DFT results

| Crystal | Space group | System | Method | Remark | Result | experiment |
|---|---|---|---|---|---|---|
| NiAgAl2 | C2/m | (010) surface, 4.3 Å film | GGA-PBE | - | density of states within about 0.2 eV of the Fermi level 0.824 states/eV per atom | - |
| Hf8B3NO4 | R-3m, no. 166 | - | MACE-MPA-0 (machine-learned potential) | - | shear modulus (Hill average) 84.16 GPa; Young's modulus (Hill average) 215.2 GPa; elastic constant C11 280.4 GPa; elastic constant C12 114.2 GPa; elastic constant C13 96.35 GPa; elastic constant C33 284.4 GPa | - |
| PbGeCSi (11-20) | P3m1, no. 156 | 5.7 Å thin film | optB88-vdW | - | work function 5.01 eV | - |
| thallium arsenic selenide (11-20) | R3m, no. 160 | 14.7 Å thin film | GGA-PBEsol | - | ionization potential 4.64 eV | - |
| zinc-blende niobium mononitride | - | - | r2SCAN meta-GGA | - | volume 13.4 Å³/atom | NbN (Fm-3m): volume = 10.47 Å³/atom (diffraction) |
| Ca4In4Sb3As | R3m | - | GGA-PBEsol | - | electron effective mass 0.72 m_e | - |
| CuAl2-type Ta2Ni (101) | - | 9.6 Å thin film | optB88-vdW | doubtful: it includes the strain energy of another functional's geometry | surface energy 3.01 J/m2 | - |
| WMoSe3Te | Pmn21 | - | PET-OMAD-S+D3(BJ) (machine-learned potential) | - | shear modulus (Hill average) 32.00 GPa; Young's modulus (Hill average) 83.36 GPa; Poisson's ratio (Hill average) 0.302 | - |
| Ta2NbCo8Al | C2/m, no. 12 | - | RPBE | - | density of states within about 0.4 eV of the Fermi level 0.731 states/eV per atom | - |
| zinc-blende cobalt mononitride (110) | - | 4.5 Å thin film | GGA-PBE | - | work function 5.05 eV | - |
| LaCeO2Te | I4mm, no. 107 | - | GGA-PBE | - | lattice constant a 4.096 Å; lattice constant c 13.09 Å; density 6.636 g/cm³; mean distance to the nearest neighbour 2.603 Å; shortest distance between two atoms 2.359 Å | - |
| Cd2Zn2S3Te | Pmm2, no. 25 | - | PET-OMat-S (machine-learned potential) | - | volume 25.3 Å³/atom | - |
| GaAlSbAs | I2_12_12_1, no. 24 | - | HSE06@PBE | - | calculated band gap 1.16 eV | - |
| InCu3O2 | R-3m, no. 166 | - | WC | doubtful | density of states within about 0.2 eV of the Fermi level 0.079 states/eV per atom | - |
| TiSe | Pnma | - | PET-OMAD-S (machine-learned potential) | - | volume 16.8 Å³/atom | volume = 17.56 Å³/atom (diffraction) |
| Zr2TiSSe5 | Cm | sheet, 2 layers | PBE+D3(BJ) | doubtful | density of states within about 0.2 eV of the Fermi level 0.108 states/eV per atom | - |
| Mo3S4SeTe | Cm | sheet, 1 layer | HSEsol | doubtful | ionization potential 5.77 eV | - |
| α-gallium(III) oxide (0001) | R-3c, no. 167 | 9.0 Å thin film | GGA-PBE | - | ionization potential 7.05 eV | - |
| LiBeP (100) | P4/nmm, no. 129 | 7.2 Å thin film | HSE06@PBE | - | electron affinity 2.48 eV | - |
| TaNbCN | P3m1, no. 156 | neutral N_C center, 36 atoms/cell | r2SCAN meta-GGA | - | density of states within about 0.4 eV of the Fermi level 0.472 states/eV per atom | - |
| Bi3SbSe2Te4 | - | neutral Te_Bi center (site 2 of 3) in a sheet, 20 atoms/cell | GGA-PBEsol | doubtful | work function 4.75 eV | - |
| MgZnO2 | R-3m, no. 166 | P_O center (next to 3 Mg and 3 Zn), 1/16 substitution | HSE06 hybrid DFT | - | calculated widest gap near the Fermi level 1.238 eV; calculated gap between filled and empty levels 0.000 eV; largest spin moment on one atom 0.281 μB | Mg0.5Zn0.5O (alloy): band gap = 4.5 eV (film, metastable solid solution) |
| β-tin(IV) nitride (0001) | - | 5.2 Å thin film | r2SCAN meta-GGA | doubtful: it includes the strain energy of another functional's geometry | surface energy 1.86 J/m2 | - |
| GaAl2AsSb2 | Imm2, no. 44 | - | GGA-PBEsol | - | lowest optical phonon at the zone centre (negative if imaginary) 60.74 cm⁻¹ | - |